Simulation summary

Crystal	Space group	Case	Theory	Result	experimental value
SnAuNa2	F-43m	-	optB88-vdW	density of states within about 0.2 eV of the Fermi level 0.344 states/eV per atom; mean Fermi velocity 7.679 10⁵ m/s	-
Cs2AgBiCl6 double perovskite	Fm-3m	-	PBE0@PBE	calculated band gap 3.6 eV	band gap 2.77 eV (double perovskite)
Ru2NbAl	P4/mmm	-	MACE-MPA-0 (machine-learned potential)	shear modulus (Hill average) 117.9 GPa; Young's modulus (Hill average) 307.6 GPa; elastic constant C11 428.3 GPa; elastic constant C12 173.6 GPa; elastic constant C13 179.3 GPa; elastic constant C33 438.0 GPa	-
ordered ZnS0.5Se0.5	P3m1	-1% (0001) biaxial strain	Stillinger-Weber (force field)	volume 21 Å³ per atom	-
CuAu-ordered GaAlAs2	P-4m2	-	AM05	hole mass (harmonic mean over directions) 0.159 m_e	-
IrO2	P42/mnm	-	GGA-PBEsol	volume 11 Å³ per atom	volume 10.68 Å³/atom (diffraction)
Ta2ScYO8	P2	-	LDA	formation energy -3.6 eV per atom	-
PdB	Pnma	on the lattice of CoB	WC	density of states within about 0.2 eV of the Fermi level 0.218 states/eV per atom	-
InAuPdAg	P3m1	-	GGA-PBEsol	density 10.90 g/cm³; mean distance to the nearest neighbour 2.693 Å; lattice constant a 4.116 Å; lattice constant c 5.460 Å; mean distance from the Ag site to its 6 nearest neighbours 2.739 Å	-
B2 PdBe	Pm-3m	-	GGA-PBEsol	density of states within about 0.2 eV of the Fermi level 0.408 states/eV per atom; shear modulus (Hill average) 72.32 GPa; Young's modulus (Hill average) 192.9 GPa; elastic constant C11 264.9 GPa; elastic constant C12 158.1 GPa; elastic constant C44 88.55 GPa	-
zinc-blende GaSb	F-43m	+1.5% uniaxial strain along [111]	GGA-PBEsol	lattice constant a 6.128 Å; density 5.529 g/cm³; mean distance to the nearest neighbour 2.649 Å; shortest distance from Sb to its first shell of neighbours 2.649 Å; longest distance from Sb to its first shell of neighbours 2.667 Å; mean transverse strain -0.286 %	unstrained GaSb (F-43m): a = 6.09 Å (single crystal, 300 K), density 5.6137 g/cm³ (single crystal, 298 K)
Zn2BeS3	P3m1	+3% (10-10) biaxial strain	GW (G0W0 from PBE)	calculated smallest direct gap 3.675 eV	-